Computed values

r²SCAN+D3(BJ) run on In3NAs2 (P3m1), (11-20) surface, 8.1 Å film finished: electron affinity = 4.49 eV
DFT-PBEsol run on InGaN2 (P3m1), (11-20) surface, 6.6 Å film finished: calculated band gap = 0.93 eV [expt.: In0.5Ga0.5N (alloy, wurtzite, P63mc): band gap 1.75 eV (film, 295 K, optical absorption)]
vdW-DF2 run on GaN, (10-10)-oriented surface, film 11.0 angstroms in thickness finished: ionization potential = 5.93 eV [expt.: GaN (P63mc): ionisation energy 7.5 eV (p-type; sum of electron affinity and band gap)]
PET-MAD-S 1.6 (machine-learned potential) run on rhombohedral PbSiC2 (R3m), (11-20)-oriented surface, film 10.2 angstroms in thickness finished: surface energy = 1.04 J/m²
DFT-HSE06 run on rhombohedral Al2O3 (R3m), (11-20)-oriented surface, film 7.5 angstroms in thickness finished: calculated smallest direct gap = 5.085 eV [expt.: bulk Al2O3 (α, R-3c): band gap 8.8 eV (300 K)]
PBE+D3 run on trigonal SnGe6C (P3m1), In_Sn, 1 out of 4 (remark: doubtful) finished: density of states within about 0.4 eV of the Fermi level = 0.090 states/eV per atom
DFT-PBE run on tetragonal CuHf2Sb3 (P-4m2), Zn_Cu, 1 out of 4 finished: substitution energy = -0.24 eV
revTPSS run on galena (PbS) (Fm-3m), (001) surface, 11.9 Å film finished: ionization potential = 4.50 eV [expt.: PbS (Fm-3m): ionisation energy 5 eV (photoemission threshold)]
DFT-PBEsol run on wurtzite AlN (P63mc), (10-10) surface, 13.5 Å film finished: ionization potential = 5.73 eV [expt.: AlN (P63mc): ionisation energy 9.5 eV (air-exposed epitaxial film, unchanged after sputter and anneal, synchrotron ARUPS)]
PET-MAD-S 1.6 (machine-learned potential) run on orthorhombic Al2Ga2As3Sb (Pmm2) finished: bulk modulus = 63 GPa
DFT-r2SCAN run on orthorhombic Co3Pd (Imm2) finished: calculated band gap = 0.00 eV
AM05 run on orthorhombic HfZrSiN4 (I2_12_12_1) finished: hole mass (harmonic mean over directions) = 0.992 m_e
DFT-PBEsol run on tetragonal Ge5HfN8 (I-4), Sb_Ge (site 2 of 2), 1 out of 10 finished: substitution energy = 2.21 eV
DFT-PBE run on trigonal Cd2ZnS3 (P3m1) finished: lattice constant a = 4.070 Å, lattice constant c = 10.05 Å
DFT-PBE run on trigonal Ti3CN2 (P-3m1), Hf_Ti (next to 3 C and 3 N), 1 out of 12 finished: density of states within about 0.4 eV of the Fermi level = 0.363 states/eV per atom
DFT-r2SCAN run on ZrSiC2 (P3m1), V substituting for Si (site 2 of 2), 1 in 8 finished: substitution energy = 0.57 eV
HSE03 run on monoclinic SnSi2O6 (C2) finished: calculated widest gap near the Fermi level = 4.968 eV, calculated gap between filled and empty levels = 4.968 eV
SevenNet-0 (machine-learned potential) run on orthorhombic TiWGe2Si2 (F222) finished: shear modulus (Hill average) = 56.27 GPa, Young's modulus (Hill average) = 151.9 GPa, Poisson's ratio (Hill average) = 0.349, longitudinal speed of sound in a polycrystal = 5.472 km/s, transverse speed of sound in a polycrystal = 2.632 km/s, elastic Debye temperature = 359.1 K
DFT (LDA) run on orthorhombic TiSiO4 (Pmn2_1), (100)-oriented surface, film 8.4 angstroms in thickness finished: calculated band gap = 2.17 eV
DFT-PBE run on SrPbCl4, thin film exposing the (11-20) face, approx. thickness: 8 Å, orientation: {110} (parent cubic basis) finished: ionization potential = 6.27 eV
PBE+D3(BJ) run on rhombohedral Cd2I3Cl (R-3m), nanosheet, 1L nanosheet finished: mean electron mass = 0.47 electron masses
RPBE run on orthorhombic TiW (Cmmm), Hf_Ti, doped with 25% hafnium finished: density of states within about 0.4 eV of the Fermi level = 1.182 states/eV per atom
DFT (LDA) run on InGaSe3, sheet finished: density of states within about 0.4 eV of the Fermi level = 0.057 states/eV per atom
DFT-HSE06 run on CuPt-ordered In2PAs, (11-20)-oriented surface, film 8.4 angstroms in thickness finished: electron affinity = 3.66 eV
DFT-PBE run on tetragonal WMoGe2Si2 (P4mm), (110)-oriented surface, film 9.3 angstroms in thickness finished: work function = 4.34 eV
PET-OMat-S (machine-learned potential) run on cubic Ta4CP3 (Pm-3m) finished: volume = 15.0 Å³ per atom
DFT (LDA) run on RbKBa6 (P-6m2) finished: energy of formation = 0.12 eV per atom
rev-vdW-DF2 run on monoclinic AlIn2Ga9N12 (Cm) finished: hole mass (harmonic mean over directions) = 0.438 m_e
r²SCAN+rVV10 run on tetragonal SnSiO4 (P-42_1m), (100)-oriented surface, film 8.9 angstroms in thickness finished: ionization potential = 7.81 eV
r²SCAN+rVV10 run on orthorhombic WIr3O8 (Cmmm), P_O (site 1 of 3), 1 out of 16 (remark: doubtful: it includes the strain energy of another functional's geometry) finished: substitution energy = 1.83 eV
DFT-r2SCAN run on MoS2, nanosheet finished: calculated widest gap near the Fermi level = 1.694 eV, calculated gap between filled and empty levels = 1.694 eV
DFT-PBE run on cubic diamond (C), (111)-oriented surface, hydrogen-terminated film, 16.5 Å thick finished: ionization potential = 3.46 eV